{"formula": "Ga4Al3As7 (gallium aluminum arsenide)", "sg": "Cm", "case": "neutral As-site vacancy (site 7 of 7), 28-atom supercell, elemental reference states", "xc": "PBE+D3(BJ)", "remark": "doubtful: it includes the strain energy of another functional's geometry", "formation energy [eV]": 3.02}
{"formula": "gray selenium (Se)", "case": "Bi at a substitutional site, 1 out of 27", "xc": "mBJ", "calculated largest energy gap near the Fermi level [eV]": 0.456, "calculated ε(lowest unoccupied) − ε(highest occupied) [eV]": 0.000, "observed": "undoped Se (hexagonal, P3121): band gap 1.74 eV (300 K, direct)"}
{"formula": "MgPb4SnS6 (magnesium lead tin sulfide)", "sg": "P2/m", "case": "(1 1 0) surface plane, 7.2 Å thick film", "xc": "hybrid DFT (HSE06)", "E_vac − E_VBM [eV]": 5.47}
{"formula": "Cu2ScAlO4", "sg": "P2/m", "case": "neutral O interstitial, 32-atom cell", "xc": "DFT-PBEsol", "net spin magnetic moment per cell [Bohr magnetons]": 2, "largest single-site spin moment (m_max) [Bohr magnetons]": 0.386}
{"formula": "Al4TeSeS2", "case": "neutral Se-site vacancy in a sheet, 32-atom simulation cell", "xc": "DFT (r2SCAN)", "remark": "doubtful", "E_vac − E_CBM [eV]": 4.01}
{"formula": "Ga2AlBN4", "sg": "Pm", "case": "neutral B vacancy, 32-atom cell", "xc": "PBE0@PBE", "calculated largest energy gap near the Fermi level [eV]": 2.167, "calculated ε(lowest unoccupied) − ε(highest occupied) [eV]": 1.686, "net spin magnetic moment per cell [Bohr magnetons]": 2.999, "largest single-site spin moment (m_max) [Bohr magnetons]": 0.240}
{"formula": "HfZrTiN3 (hafnium zirconium titanium nitride)", "sg": "C2", "case": "S-on-N substitution (site 3 of 3), 1 out of 15", "xc": "DFT (r2SCAN)", "density of states within about 0.4 eV of the Fermi energy [states/eV per atom]": 0.387}
{"formula": "GaAlO3", "sg": "P21", "xc": "DFT-PBE", "calculated largest energy gap near the Fermi level [eV]": 3.431, "calculated ε(lowest unoccupied) − ε(highest occupied) [eV]": 3.431, "observed": "GaAlO3 (alloy, R-3c): band gap 6.45 eV (film, XPS energy-loss onset)"}